DFT results

## PdAuPb8 in C222
PBEsol results
volumetric mass density: 11.83 g/cm3
average nearest-neighbor distance: 2.887 Å
lattice constant a: 6.752 Å
cell parameter along the b axis: 12.11 Å
c-axis length: 6.736 Å
mean interatomic distance between gold and its 8 nearest neighbouring atoms: 2.968 Å

## CaRhO3 in Cmcm
PBEsol results
DOS near E<sub>F</sub> (about ±0.4 eV): 0.479 states/eV per atom
spin polarization around the Fermi energy: -20.44 %
highest spin magnetic moment among all atomic sites: 0.545 μ_B

## HfTi3O8 in Cm, N substituting for O (site 2 of 8), 12.5% N
PBEsol results
total spin magnetic moment of the cell: 1 μ_B
highest spin magnetic moment among all atomic sites: 0.506 μ_B

## 4H-silicon carbide, Va<sub>C</sub> (q = 0) center (site 2 of 2), in the silicon-rich limit, using a cell of 32 atoms
SCAN results
remark: doubtful: it includes the strain energy of another functional's geometry
E<sub>form</sub>: 3.98 eV

## cubic cesium lead trichloride
r2SCAN results
harmonic mean of the directional hole effective masses: 0.215 m0

## PdPtGeSi(010) in Pmc2<sub>1</sub>, 12.3 Å slab
r2SCAN results
remark: doubtful: it includes the strain energy of another functional's geometry
specific surface energy: 1.85 J m⁻²

## MoWN<sub>2</sub>(100) in Imm2, 5.7 Å slab
PBEsol results
electron work function: 4.48 eV

## PbCa<sub>3</sub>F<sub>8</sub> in Pm-3m, Cl<sub>F</sub> center, on 1 of 16 sublattice sites
MS2 results
remark: doubtful: it includes the strain energy of another functional's geometry
substitutional energy: 3.21 eV

## InGaAlP3 in Imm2, (010) surface, 8.0 Å film
PBEsol results
remark: doubtful: it includes the strain energy of another functional's geometry
specific surface energy: 0.82 J m⁻²

## GaAlLu<sub>2</sub>B<sub>8</sub>(010) in Amm2, 9.2 Å slab
PBEsol results
specific surface energy: 2.97 J m⁻²

## SnGe2C3 in Imm2, (010) surface, 5.0 Å film, hydrogen-capped
PBE results
remark: doubtful: it includes the strain energy of another functional's geometry
E<sub>surf</sub> with the bulk solid and H<sub>2</sub> molecules as reference states: -0.333 J m⁻²

## In3Ga2AlP6 in Pm
PBE results
electron band mass: 0.09 m0

## Ag<sub>8</sub>YCs in C2/m
PBE results
remark: doubtful
DOS near E<sub>F</sub> (about ±0.2 eV): 0.375 states/eV per atom

## stishovite (silicon dioxide) in P4<sub>2</sub>/mnm
HSEsol results
calculated smallest valence-to-conduction band gap at the same k-point: 7.459 eV
observed: optical gap 8.75 eV (single crystal, 290 K, optical absorption threshold)

## In4Se3S in P3m1
r²SCAN+D3(BJ) results
lattice constant a: 3.984 Å
c-axis length: 16.79 Å

## Cu<sub>2</sub>Ag<sub>2</sub>Rh<sub>3</sub>Co in P1
PBEsol results
DOS near E<sub>F</sub> (about ±0.4 eV): 1.054 states/eV per atom
spin polarization around the Fermi energy: -20.74 %
highest spin magnetic moment among all atomic sites: 1.764 μ_B
formation energy referenced to the Cm phases of Co<sub>2</sub>AgCu and Rh<sub>2</sub>AgCu: -4.307 meV/atom

## TiGeO<sub>4</sub> in I4<sub>1</sub>/a, Va<sub>Ge</sub> (q = 0) center, supercell size: 24 atoms, reference: pure elements
PBEsol results
E<sub>form</sub>: 10.67 eV

## ZrTaS<sub>4</sub> in P2/m, Va<sub>S</sub> (q = 0) center (next to 1 Ta and 2 Zr), 24-atom simulation cell
r²SCAN+D3(BJ) results
average outward displacement of the defect's nearest neighbors: 0.330 Å
maximum host-atom displacement: 0.449 Å

## NiHfGeSi(010) in P2<sub>1</sub>/m, 3.7 Å slab
r2SCAN results
remark: doubtful: it includes the strain energy of another functional's geometry
specific surface energy: 1.69 J m⁻²

## Ir<sub>2</sub>MgSi in Fm-3m, Mg<sub>Si</sub> (q = 0) center, 32-atom simulation cell
r2SCAN results
average outward displacement of the defect's nearest neighbors: 0.077 Å
maximum host-atom displacement: 0.077 Å

## GeBi<sub>4</sub>Te<sub>7</sub> in P-3m1, Te<sub>i</sub> (q = 0) center, 36-atom simulation cell
LDA results
calculated largest energy gap near the Fermi level: 0.214 eV
calculated gap between the highest occupied and lowest unoccupied levels: 0.214 eV
observed: undoped GeBi4Te7 (P-3m1): band gap 0.22 eV (0 K, intrinsic conductivity against temperature)

## BAs (boron arsenide) in Fmm2, sheet, 4-layer-thick film
rVV10 results
EA: 4.42 eV

## Ti<sub>2</sub>ZrHfO<sub>8</sub> in Cm
PBE results
remark: doubtful: it includes the strain energy of another functional's geometry
formation energy referenced to the C2/m phases of ZrTiO<sub>4</sub> and HfTiO<sub>4</sub>: -0.183 meV/atom

## Ag<sub>3</sub>Ca<sub>2</sub>Li in P-3m1
LDA results
remark: doubtful: the cell and its end members may not have kept one structure
formation energy referenced to the Pm-3m phases of LiAg and CaAg: 69.08 meV/atom